DFT results

r2SCAN predicts that tetragonal Cd1 Hg7 (I4/mmm, tetragonal) (spin polarisation off) has a volume of 27 Å³ per atom.
r2SCAN gives tetragonal B2 Ga1 O12 P3 (I-4, tetragonal) a volume of 12 Å³ per atom.
r2SCAN+rVV10 gives Tl2TeCl6 (R-3) a volume of 28 Å³ per atom. Measurements on Tl2TeCl6 (Fm-3m) find a volume of 28.68 Å³/atom (diffraction).
r2SCAN gives cubic K1 Pb2 (Fd-3m, cubic) a volume of 35 Å³ per atom. In experiments on K1 Pb2 (P63/mmc), the volume is 34.44 Å³/atom (diffraction).
r2SCAN gives Cs2WO4 (I-42d) a volume of 23 Å³ per atom.
rev-vdW-DF2 predicts that KMgH3 (Pm-3m) has a volume of 13 Å³ per atom. Measurements on it find a volume of 13.04 Å³/atom (diffraction).
r2SCAN+U predicts that monoclinic Li4 O5 W1 (Cm, monoclinic) has a volume of 9 Å³ per atom.
r2SCAN+rVV10 gives rhombohedral H6 Ir1 Li2 Tl1 (R-3, rhombohedral) a volume of 12 Å³ per atom.
r2SCAN gives tetragonal Mo11 Nb4 (I4/m, tetragonal) a volume of 16 Å³ per atom.
r2SCAN predicts that monoclinic K1 Li1 O4 Se1 (Cc, monoclinic) has a volume of 15 Å³ per atom.
r2SCAN+rVV10 predicts that monoclinic Ba1 P2 Zn1 (P21/m, monoclinic) has a volume of 23 Å³ per atom.
r2SCAN predicts that rhombohedral Be1 Mg2 Zn3 (R-3m, rhombohedral) has a volume of 15 Å³ per atom.